Task: estimate the PBE+D3(BJ) result for NaScTe$_{2}$ [I4/mcm, no. 140] (1 GPa).
Answer: harmonic mean of the directional hole effective masses 0.507 m0

Task: estimate the PBE result for ordered TiGe$_{0.25}$Si$_{1.75}$ [C2, no. 5].
Answer: density of electronic states g(E) within roughly 0.4 eV on either side of the Fermi level 0.350 states/eV per atom

Task: estimate the PBEsol result for BaFe$_{2}$S$_{3}$ [Cmcm, no. 63] (+1.5% shear, axes [100] and [001]).
Answer: density of electronic states g(E) within roughly 0.4 eV on either side of the Fermi level 0.607 states/eV per atom, strain energy 0.595 meV per atom and shear component of the stress tensor 0.671 GPa

Q: What does vdW-DF-cx give for orthorhombic magnesium germanium nitride [Pna2$_{1}$, no. 33] ((001) in-plane biaxial strain of +3%)?
A: The calculated band gap is 2.33 eV.
Experimentally, MgGeN2 (Pna21) has a band gap of 4.28 eV (film, optical transmittance).

Task: estimate the PBEsol result for Li$_{2}$TaNbO$_{6}$ [R3, no. 146] (6 GPa).
Answer: a-axis length 5.131 Å, unit-cell edge length c 13.67 Å, crystallographic density D$_{x}$ 6.133 g/cc, average nearest-neighbor distance ⟨d$_{NN}$⟩ 1.925 Å, shortest Ta–neighbor distance in the first coordination shell 1.898 Å and distance from Ta to its farthest first-shell neighbor 2.079 Å

Task: estimate the r2SCAN+rVV10 result for a 2D form of VSeTe (uniaxial Δa/a$_{0}$ = +1%, with a the shortest lattice vector) (remark: doubtful).
Answer: harmonic mean of the directional hole effective masses 0.848 m0

Task: estimate the PBE result for BaBe$_{3}$O$_{4}$ [P$\bar{6}$2c, no. 190] (remark: without LO-TO splitting).
Answer: highest optical phonon frequency at Γ 915 cm-1

Task: estimate the LDA result for ordered Hf$_{0.5}$Zr$_{0.5}$Mn$_{2}$ [P6$_{3}$mc, no. 186] (spin-paired calculation).
Answer: density of electronic states g(E) within roughly 0.4 eV on either side of the Fermi level 1.345 states/eV per atom

Task: estimate the PBEsol result for PbZnTe$_{2}$ [R3m, no. 160].
Answer: harmonic mean of the directional hole effective masses 0.380 m0

Q: What does PBE give for CuAlSSe [R3m, no. 160] ((11$\bar{2}$0) biaxial strain, ε$_{∥}$ = -2.25%, ε$_{⊥}$ = 0) (remark: doubtful: the gap is so narrow that the bands may be crossed or inverted)?
A: The calculated band gap is 0.14 eV.

Task: estimate the PBE result for SnSiGeO$_{6}$ [P1, no. 1].
Answer: conduction-band effective mass 0.50 m0

Q: What does HSE06@PBE give for a 2D form of gallium nitride?
A: The calculated E$_{g}$ (direct) is 3.826 eV.

Task: estimate the SevenNet-l3i5 (machine-learned potential) result for PdNi$_{2}$ [P$\bar{3}$m1, no. 164] (remark: without LO-TO splitting).
Answer: highest optical phonon frequency at Γ 279 cm-1

Q: What does MACE-MPA-0 (machine-learned potential) give for MnFe$_{2}$CoGe$_{2}$ [P3m1, no. 156] (remark: without LO-TO splitting)?
A: The highest optical phonon frequency at Γ is 263 cm-1.

Q: What does PBE give for ordered Hf$_{0.75}$Zr$_{0.25}$O$_{2}$ [I$\bar{4}$2m, no. 121] ((001) in-plane biaxial strain of +2%)?
A: The strain energy is 14.84 meV per atom and the average in-plane normal stress (+ tensile, − compressive) is 10.53 GPa.

Q: What does vdW-DF2 give for gray antimony (Sb) (remark: doubtful: it relaxed to a cell whose proportions differ from the given one's by over 8%)?
A: The cell volume per atom is 38.4 A^3/atom.
Experimentally, Sb (R-3m) has a volume of 30.21 Å³/atom (299 K, diffraction).

Task: estimate the PBEsol result for InLiO [P4/mmm, no. 123] (remark: doubtful: it includes the strain energy of another functional's geometry).
Answer: formation energy from the elements -1.13 eV atom⁻¹

Q: What does PBEsol give for TiTaVSi$_{6}$ [P2, no. 3]?
A: The formation energy from the elements is -0.61 eV atom⁻¹.

Task: estimate the r²SCAN result for spinel Y$_{2}$ZnSe$_{4}$.
Answer: wavenumber of the lowest-lying optical phonon at the Brillouin zone centre (negative if imaginary) 53.63 cm-1

Q: What does PBE give for SrInBi [P63/mmc]?
A: The cell volume per atom is 34.1 A^3/atom.

Q: What does PBEsol give for InGa$_{6}$AlN$_{8}$ [Cm, no. 8] (ε_[100] = -3%, uniaxial)?
A: The a-axis length is 21.04 Å, the unit cell dimension b is 3.234 Å, the unit-cell edge length c is 5.596 Å, the crystallographic density D$_{x}$ is 6.042 g/cc, the average nearest-neighbor distance ⟨d$_{NN}$⟩ is 1.929 Å and the shortest Ga–neighbor distance in the first coordination shell is 1.885 Å.

Task: estimate the PBE+D3(BJ) result for Al$_{2}$Se$_{2}$ClBr [Pmm2, no. 25] ((001) biaxial strain, ε$_{∥}$ = +2.4%, ε$_{⊥}$ = 0).
Answer: wavenumber of the lowest-lying optical phonon at the Brillouin zone centre (negative if imaginary) 70.22 cm-1, ε$_{∞}$ (isotropic average) 5.566 and direction-averaged n(0) 2.359

Q: What does PBEsol give for Ca2SnTeO6 [C2/m] (remark: doubtful: it includes the strain energy of another functional's geometry)?
A: The formation energy from the elements is -1.97 eV atom⁻¹.

Task: estimate the PBE+rVV10L result for a 2D form of W$_{2}$MoS$_{6}$ (uniaxial Δa/a$_{0}$ = +4.8%, with a the shortest lattice vector).
Answer: ionization potential 5.75 eV